Simulation summary

Calculations on a sheet of PbO with HSE yield a valence band maximum below the vacuum level of 5.17 eV.

Calculations on Mo<sub>4</sub>GaSe<sub>8</sub> [F-43m] with GGA-PBE (remark: doubtful) yield a D(E) averaged from about 0.4 eV below to about 0.4 eV above E<sub>F</sub> of 0.370 states/eV per atom.

Calculations on NbTi<sub>3</sub>O<sub>8</sub> [P2/m] (under biaxial strain of -1% in the (010) plane) with vdW-DF-cx yield a strain energy per atom of 2.698 meV atom⁻¹ and an average in-plane normal stress (+ tensile, − compressive) of -3.742 GPa.

In the lab, YbTe (Fm-3m) shows a zone-centre TO phonon of 98 cm⁻¹ (IR). With MACE-MPA-0 (machine-learned potential), we obtain for B1 ytterbium monotelluride (remark: without LO-TO splitting) an ω<sub>max</sub>(Γ) of 98 cm⁻¹.

With WC, we obtain for GeSi7C8 [P3m1] (remark: doubtful: it includes the strain energy of another functional's geometry) a heat of formation of -0.17 eV atom⁻¹.

Experimentally, unstrained CdZnSe2 (alloy, F-43m) has a band gap of 2.1 eV (experimental value quoted from Adachi's 2009 compilation). With HSE06@PBE, we obtain for CdZnSe2 [R3m] (-1% biaxial strain in the (0001) plane) a calculated min. direct gap of 1.674 eV.

With PET-MAD-S 1.6 (machine-learned potential), we obtain for HfN [P63/mmc] (-1.6% uniaxial strain along [0001]) (remark: without LO-TO splitting) an ω<sub>max</sub>(Γ) of 658 cm⁻¹.

Calculations on lutetium (Lu) [P6<sub>3</sub>/mmc] with r²SCAN yield a D(E) averaged from about 0.2 eV below to about 0.2 eV above E<sub>F</sub> of 1.655 states/eV per atom and an average Fermi velocity of 3.001 10⁵ m/s.

Calculations on PdNi<sub>2</sub> [Immm] (uniaxial [001] strain of +1.5%) with rSCAN yield a D(E) averaged from about 0.2 eV below to about 0.2 eV above E<sub>F</sub> of 1.345 states/eV per atom, an average Fermi velocity of 2.690 10⁵ m/s, a spin polarisation near the Fermi level of -79.23 % and a largest atomic spin magnetic moment of 0.853 μB.

With GGA-PBEsol, we obtain for FePtNi<sub>6</sub> [P4/mmm] a volume per atom of 11.1 Å³ per atom.

With DFT-LDA, we obtain for Zr<sub>4</sub>CN [P2/c] a heat of formation of -1.16 eV atom⁻¹.

With DFT-LDA, we obtain for a nanosheet of Nb<sub>2</sub>WMoS<sub>6</sub>Se<sub>2</sub> an electron work function of 6.07 eV.

Calculations on Zn<sub>4</sub>Te<sub>2</sub>SSe [P1] with PET-OMat-S (machine-learned potential) yield a heat of formation of -0.58 eV atom⁻¹.

With MACE-MPA-0 (machine-learned potential), we obtain for HfSi<sub>4</sub>C<sub>3</sub>Ge<sub>2</sub> [I-4m2] a bulk elastic modulus of 109 GPa.

Calculations on ordered Ge<sub>0.5</sub>Si<sub>0.5</sub>O<sub>2</sub> [I-4] (uniaxial [100] strain of -3%) with GW (G0W0 from PBE) yield a calculated min. direct gap of 7.788 eV.

Calculations on ZrPtSi [F-43m] with GGA-PBEsol (remark: without LO-TO splitting) yield an ω<sub>max</sub>(Γ) of 266 cm⁻¹.